Calculated properties

At the DFT-PBEsol level, Nb2GeAs3 (P-4m2) shows an atomic volume of 17 Å³ per atom. At the RPA@r²SCAN level, YScPt₂ (P4/mmm, No. 123) shows an E_f of -1.2 eV/atom. According to DFT-PBEsol, NiIn₅ (I4/mcm, No. 140) (+0.75% equibiaxial strain in (001)) has an atomic volume of 22 Å³ per atom. At the MACE-MPA-0 (machine-learned potential) level, BaRhSbO6 (P-31c) shows a softest optical mode frequency at q = 0 (negative if unstable) of 46.95 1/cm. At the DFT-PBEsol level, NbAg2 (Immm) (on the lattice of NbPd2) shows a density of states within about 0.2 eV of the Fermi energy of 0.596 states/eV per atom, an average electron speed at the Fermi level of 3.929 10⁵ m/s, an arithmetic mean of the Voigt and Reuss shear moduli of 67.12 GPa, a polycrystalline Young's modulus (Hill) of 184.3 GPa, a Voigt-Reuss-Hill Poisson ratio ν_VRH of 0.373 and a longitudinal sound speed in the polycrystalline material of 5.431 km/s. At the hybrid DFT (HSE06) level, manganese aluminum (MnAl) (Pm3̄m, No. 221) (-0.5% equibiaxial strain in (110)) shows a calculated energy gap of 0.0 eV. At the DFT-PBEsol level, In₄GeP₂Te (I4̄2m, No. 121) shows an atomic volume of 29 Å³ per atom. At the vdW-DF-cx level, C15 TaCo₂ shows a density of states within about 0.2 eV of the Fermi energy of 1.639 states/eV per atom and a largest on-site spin moment of 0.004 μB. According to v2-sregTM, TaMoPt₄ (Pmmm, No. 47) (using the VMoPt₄ cell parameters) has a density of states within about 0.2 eV of the Fermi energy of 0.547 states/eV per atom. At the DD-RSH-CAM level, Ca₂Ti₂SnO₈ (C2/m, No. 12) (uniaxial strain ∥ [001]: +3%) shows a calculated energy gap of 6.4 eV. At the rev-vdW-DF2 level, La₂GeBr₂ (P3̄m1, No. 164) (using the La₂SiBr₂ cell parameters) shows an arithmetic mean of the Voigt and Reuss shear moduli of 14.77 GPa, a polycrystalline Young's modulus (Hill) of 37.32 GPa, an elastic stiffness constant C11 of 65.68 GPa, an elastic stiffness constant C12 of 22.62 GPa and an elastic stiffness constant C13 of 15.50 GPa. According to r²SCAN+D4, C₈H₅ClP₄ (P1̄, No. 2) has an atomic volume of 14 Å³ per atom. At the DFT (r2SCAN) level, zinc germanium arsenide (ZnGeAs₂) (Pmm2, No. 25) shows an atomic volume of 23 Å³ per atom. When ZnGeAs2 (I-42d) is measured, the volume is 22.40 Å³/atom (diffraction). According to rVV10, C12H10Cl2HgN2O4 (P-1) (-1.5% biaxial strain in the (001) plane) (remark: doubtful) has a harmonic mean of the directional hole effective masses of 2.030 m0. According to DFT (r2SCAN), Mo₂NiAs (P2₁/m, No. 11) has an average first-shell bond length around the Mo site of 2.706 Å. At the DFT (r2SCAN) level, La2Ni2In (P4/mbm) shows a density of states within about 0.2 eV of the Fermi energy of 0.662 states/eV per atom. At the DFT-PBEsol level, In₂AlF₆ (C2/m, No. 12) (remark: without LO-TO splitting) shows an ω_max(Γ) of 608 1/cm. At the DFT (r2SCAN) level, ZrAgGe2 (P4/nmm) shows an E_f of -0.4 eV/atom. According to DD-r²SCANH, C28H20N2O2S2 (P21/c) has a calculated Eg (direct) of 2.784 eV. According to BLYP, CaNi3Si2 (P6/mmm) has a density of states within about 0.2 eV of the Fermi energy of 0.656 states/eV per atom, an arithmetic mean of the Voigt and Reuss shear moduli of 61.85 GPa, a polycrystalline Young's modulus (Hill) of 158.0 GPa, an elastic stiffness constant C11 of 171.1 GPa, an elastic stiffness constant C12 of 62.35 GPa and an elastic stiffness constant C13 of 92.62 GPa. According to r²SCAN+D3(BJ), C₆H₁₄AgN₄O₁₂ (P1̄, No. 2) (-1% equibiaxial strain in (001)) has a unit-cell parameter a of 5.178 Å, a lattice parameter b of 6.682 Å, a cell parameter along the c axis of 10.40 Å, a density of 2.215 g/cm^3, a mean nearest-neighbour distance of 1.119 Å and a shortest bond length from Ag to its first coordination sphere of 2.160 Å. According to hybrid DFT (HSE06), nickel orthosilicate (Ni₂SiO₄) (Fd3̄m, No. 227) (at 5 GPa) has a calculated energy gap of 4.6 eV. At the r²SCAN+rVV10 level, scandium(III) selenide (Sc₂Se₃) (Pnma, No. 62) shows an atomic volume of 21 Å³ per atom. At the r²SCAN+D3(BJ) level, As2TeSeBr2 (Cm) shows a density of states within about 0.4 eV of the Fermi energy of 0.198 states/eV per atom. At the SevenNet-l3i5 (machine-learned potential) level, Pb₂SnTiO₆ (Fm3̄m, No. 225) (+0.75% equibiaxial strain in (001)) shows an atomic volume of 13 Å³ per atom. At the hybrid DFT (HSE06) level, ZrVNi2Si4 (P4mm) shows a magnetic moment of 0.2 μB per atom. According to PBEsol+DMFT, WMo2Se4Te2 (P-6m2) has a calculated energy gap of 0.3 eV. According to DFT (r2SCAN), FrKAlAgCl₆ (F4̄3m, No. 216) has an atomic volume of 26 Å³ per atom. At the DFT (r2SCAN) level, Nb₇Rh₆ (R3̄m, No. 166) shows a calculated energy gap of 0.0 eV. At the hybrid DFT (HSE06) level, Ru₆Cd₅P (Immm, No. 71) (at 5 GPa) shows an atomic volume of 16 Å³ per atom. At the CHGNet 0.3.0 (machine-learned potential) level, CuFe₂IO₆ (R3, No. 146) (remark: not the ground state) shows an atomic volume of 12 Å³ per atom. According to DFT-PBEsol, BaInAlO₄ (I4mm, No. 107) has a density of 6.291 g/cm^3, a mean nearest-neighbour distance of 1.981 Å, a unit-cell parameter a of 3.691 Å, a cell parameter along the c axis of 13.30 Å and a mean In-site bond distance (CN = 9) of 2.501 Å.